| compound | space group | system | functional | remark | result | measured |
|---|---|---|---|---|---|---|
| ordered Ga₁.₅Al₀.₅O₃ | Cmc2₁ | - | DFT-PBEsol | doubtful | direction-averaged hole mass mh (harmonic mean) 1.376 mₑ | - |
| CTe₂ | Ibam | relaxed from Ibam | rVV10 | - | mean atomic volume 32.8 A^3/atom | - |
| Pt₂Pd₃ | I4/mmm | - | DFT-PBEsol | - | N(E) within ~0.2 eV of EF 1.945 states/eV per atom; Hill shear modulus 64.10 GPa; VRH-averaged elastic modulus E 176.5 GPa; C11 345.7 GPa; C12 166.0 GPa; C13 209.4 GPa | - |
| C₁₆H₄₈Ge₄Al₂P₂ | P-1 | - | rVV10 | doubtful | direction-averaged hole mass mh (harmonic mean) 3.316 mₑ | - |
| C₁₆H₁₀ZnN₄O₂ | P-1 | - | r2SCAN+D3(BJ) | - | mean atomic volume 9.7 A^3/atom | - |
| Pt₃Ni | P4/mmm | +1.6% strain along [001], no Poisson relaxation | DFT-PBEsol | - | N(E) within ~0.2 eV of EF 1.486 states/eV per atom; average electron speed at the Fermi level 3.249 10⁵ m/s; DOS spin polarization near EF -25.77 %; max. atomic spin moment ms 0.835 μ_B; energy relative to the unstrained structure 3.207 meV per atom; uniaxial stress σ (positive in tension) 4.895 GPa | - |
| PdSn₄ | Ccce | +1% [100] uniaxial strain | PET-MAD-S 1.6 (machine-learned potential) | - | mean atomic volume 24.3 A^3/atom | unstrained PdSn4 (Ccce): volume = 23.55 Å³/atom (diffraction) |
| Ag2TlFeS4 | I-4 | - | PET-OMat-S (machine-learned potential) | - | Hill shear modulus 14.39 GPa; VRH-averaged elastic modulus E 39.47 GPa; C11 63.53 GPa; C12 45.60 GPa; C13 45.77 GPa; C33 59.34 GPa | - |
| Ni₄Sn | R-3m | - | DFT-PBEsol | - | net magnetic moment μ 0.33 Bohr magnetons per atom | - |
| Pd2PtC2 | C2 | - | DFT (r2SCAN) | - | N(E) within ~0.2 eV of EF 0.425 states/eV per atom | - |
| Nb₄Mo₈IrRh₃ | Cm | - | DFT (r2SCAN) | - | N(E) within ~0.4 eV of EF 1.028 states/eV per atom | - |
| famatinite (Cu₃SbS₄) | - | +1.6% strain along [110], no Poisson relaxation | DFT (LDA) | - | N(E) within ~0.2 eV of EF 0.194 states/eV per atom | - |
| MgO | Fm-3m | - | DFT (LDA) | - | Hill shear modulus 137.2 GPa; VRH-averaged elastic modulus E 320.6 GPa; C11 318.4 GPa; C12 82.37 GPa; C44 151.7 GPa | shear modulus = 131 GPa (periclase, 298 K, VRH aggregate from single-crystal moduli), Young's modulus = 320 GPa (cubic), C11 = 294 GPa (cubic), C12 = 95.6 GPa (periclase), C44 = 155 GPa (cubic, single crystal, 298 K) |
| LaInS₂ | R-3m | (0001) in-plane biaxial strain of -3% | DFT (r2SCAN) | - | mean atomic volume 28.0 A^3/atom | - |
| Ta2TiSiC4 | P3m1 | P3m1 order with 40% unlike pairs | MACE-MPA-0 (machine-learned potential) | - | mean atomic volume 13.0 A^3/atom | - |
| ScNbP₂ | P4/mmm | - | PET-OMAD-S (machine-learned potential) | - | Hill shear modulus 58.54 GPa; VRH-averaged elastic modulus E 152.5 GPa; C11 204.9 GPa; C12 138.2 GPa; C13 42.10 GPa; C33 303.0 GPa | - |